With r2SCAN meta-GGA, we obtain for hexagonal AlCu42Ni8Pa14 (P-6, no. 174) a lowest intraband plasma frequency over all polarization directions of 0.93 eV, a free-carrier plasma frequency along the direction where it is highest of 1.10 eV, a bulk resistivity times mean free path, ρ0λ of 50.8 10⁻¹⁶ Ω m², a resistivity–mean free path product along the most favorable axis of 40.8 10⁻¹⁶ Ω m², a resistivity × electron MFP, worst axis of 57.9 10⁻¹⁶ Ω m² and a root-mean-square band velocity at EF of 0.93 10⁵ m/s.
With DFT (PBEsol), we obtain for tetragonal GaNaSe2 (I-42d, no. 122) a theoretical smallest direct gap of 1.75 eV.
Calculations on trigonal AsHMgSr (P3m1, no. 156) (temperature: 600, doping: 20) with r2SCAN meta-GGA yield an n-type conductivity mass at 600 K and a doping level of 10²⁰ cm⁻³ of 0.40 m_0, an n-type Fermi surface complexity factor Nv*K* at 10²⁰ cm⁻³ and 600 K of 6.4, an n-type PF_max (best axis, 600 K, τ = 10 fs) of 65.1 μW/(cm K²), an inertial (conductivity) effective mass at 600 K with 10²⁰ holes/cm³ of 0.67 m_0, a p-type Fermi surface complexity factor Nv*K* at 10²⁰ cm⁻³ and 600 K of 0.9 and a maximum p-type power factor along the best axis at 600 K (τ = 10 fs) of 10.3 μW/(cm K²).
Calculations on cubic CIr3Y (Pm-3m, no. 221) with DFT (PBEsol) yield an atomic volume of 14.4 Å³ per atom.
Calculations on tetragonal Au3Ba2Ge5 (P4mm, no. 99) with r2SCAN meta-GGA yield an atomic volume of 22.9 Å³ per atom.
Calculations on tetragonal Al2BaTe4 (P4/nbm, no. 125) with r2SCAN+rVV10 yield an ε(0) of 9.3.
With r2SCAN+rVV10, we obtain for BaBr2F (C2/m) a net magnetic moment μ of 0.00 μB per atom.
Calculations on tetragonal CaRbSb (P4/nmm, no. 129) with HSE06 hybrid DFT yield a theoretical band-gap energy of 2.24 eV.
With r2SCAN meta-GGA, we obtain for orthorhombic CrPbSe2 (Cmcm, no. 63) a density ρ of 6.58 g/cm³, a formation energy ΔEcp relative to the most competing phases of 157 meV per atom and a cohesive energy per atom of 3.39 eV per atom.
With r2SCAN+rVV10, we obtain for Na2O2 (P63/mmc) a theoretical band-gap energy of 2.45 eV.
With DFT (PBEsol), we obtain for tetragonal AsBaCu2Ge (I4mm, no. 107) an electrical resistivity of a square nanowire 8 nm wide at 300 K of 53.1 uOhm cm.
With r2SCAN meta-GGA, we obtain for hexagonal Ca3IrPt2Sn3 (P-62m, no. 189) a formation energy from the elements of -0.88 eV per atom.
Calculations on orthorhombic C4CuN3 (Pmn2_1, no. 31) with HSE06 hybrid DFT yield a theoretical band-gap energy of 3.55 eV.
With r2SCAN meta-GGA, we obtain for rhombohedral Li2MnO6W (R-3, no. 148) a largest atom-resolved magnetic moment of 2.43 μB, a magnetisation μ0M of 0.00 T and an E(lowest non-FM order) − E(FM) of -11.8 meV per magnetic atom.
Calculations on hexagonal H3NNaO3P (P6_3, no. 173) with r2SCAN meta-GGA yield an ε∞ of 2.41, a lowest zone-centre optical mode frequency of 127 1/cm, an ω_max(Γ) with LO–TO splitting of 3130 1/cm and a mean infrared-active phonon frequency of 256 1/cm.
With r2SCAN meta-GGA, we obtain for filled skutterudite LaOs4P12 (Im-3, no. 204) an atomic volume of 15.7 Å³ per atom.
With DFT (PBEsol), we obtain for cubic Au2MgSc (Fm-3m, no. 225) a net magnetic moment μ of 0.00 μB per atom.
Calculations on ClKO3 phase II with r2SCAN meta-GGA yield an atomic volume of 16.2 Å³ per atom. Measurements on ClKO3 (P21/m) find a volume of 17.05 Å³/atom (diffraction).
Calculations on rhombohedral NaNi2S3 (R-3m, no. 166) with r2SCAN meta-GGA yield an atomic volume of 18.1 Å³ per atom.
Calculations on triclinic ordered NbOBr1.5Cl0.5 (P1, no. 1) with r2SCAN+D4 yield a density ρ of 4.48 g/cm³ and a formation energy ΔEcp relative to the most competing phases of 4 meV per atom.
With r2SCAN meta-GGA, we obtain for L12 Ir3Zr a phonon-limited resistivity at 300 K along the most conductive direction (r2SCAN) of 9.36 uOhm cm.
Calculations on orthorhombic BaI2 (Pmn2_1, no. 31) with DD-RSH-CAM with spin-orbit coupling yield a theoretical DD-RSH-CAM minimum direct gap minus fundamental gap of 0.00 eV.
Calculations on hexagonal B2Be (P6_3/mmc, no. 194) with r2SCAN meta-GGA yield a formation energy from the elements of 0.14 eV per atom. Experiment gives B2Be (phase not stated) a formation enthalpy of -15.5 kcal/mol (298 K).
Calculations on rhombohedral NaS2Sn (R-3m, no. 166) with r2SCAN, for the best-conducting or the mean polarisation yield a photon energy for an interband contribution of 1 to the imaginary permittivity (light polarized along the best-conducting direction or polarization-averaged) of 2.27 eV and an energy of the first plasmon for the polarisation of highest conductivity or averaged over polarisations of 1.22 eV.
Calculations on CsAsOF4 (P21/c) with r2SCAN+rVV10 yield a net magnetic moment μ of 0.00 μB per atom.
With r2SCAN with independent particles and HSE06's gap, where absorption reaches 1 per μm, we obtain for ScGaS2 (R-3m) (remark: by direct transitions alone, 1.53 eV above the indirect gap) an absorption onset (α = 1 μm⁻¹) of 2.39 eV.
Calculations on Ge3Te2Se (P3m1) with r2SCAN+D4 yield an electron DOS mass of 0.90 m_0, a smallest splitting between the lowest and next conduction bands near the conduction band minimum of 0.24 eV, an effective electron mass mn* in the direction of lowest mass of 0.12 m_0, a m*e along the heaviest axis of 0.35 m_0, an interband spacing to the next-higher band at the electron band edge of 0.33 eV and a DOS effective mass md* for holes of 1.98 m_0.
With Boltzmann equation in PET-OMAD (on a structure that the potential relaxed and DFT didn't), we obtain for Zn2AlTaN4 (I-4) (temperature: 300, grain: 20) an average lattice thermal conductivity at 300 K from the Boltzmann transport equation with a machine-learned potential of 41.10 W/m·K, a κL along the highest-κL direction (BTE, MLIP, 300 K) of 43.90 W/m·K, a lowest directional lattice thermal conductivity at 300 K from the Boltzmann transport equation with a machine-learning interatomic potential of 39.7 W/m·K, a κL,max/κL,min at 300 K (MLIP, BTE) of 1.11, a MLIP-BTE average κ_lat at 300 K with no isotope scattering of 42.80 W/m·K and a mean relative phonon linewidth at 300 K (BTE, machine-learning potential) of 1.1 %.
Calculations on PtCuBe4 (F-43m) with isotropic Eliashberg theory in PBEsol yield an isotropic Eliashberg Tc of 0.0 K.
With r2SCAN meta-GGA, we obtain for ullmannite-type PdSbTe a width of the photon-energy interval showing hyperbolic behaviour of 0.00 eV, a chroma of 7, a CIE 1976 lightness (L*) of 77, a colour coordinate a* of 2, a b* component in CIE L*a*b* color space of -7 and a lowest of the three principal plasma energies of 3.70 eV.
With r2SCAN+rVV10, we obtain for trigonal Cl2Th (P-3m1, no. 164) a net magnetic moment μ of 0.00 μB per atom.
Calculations on monoclinic Cr2PbS4 (P2/m, no. 10) with r2SCAN+rVV10 yield a formation energy from the elements of -0.90 eV per atom.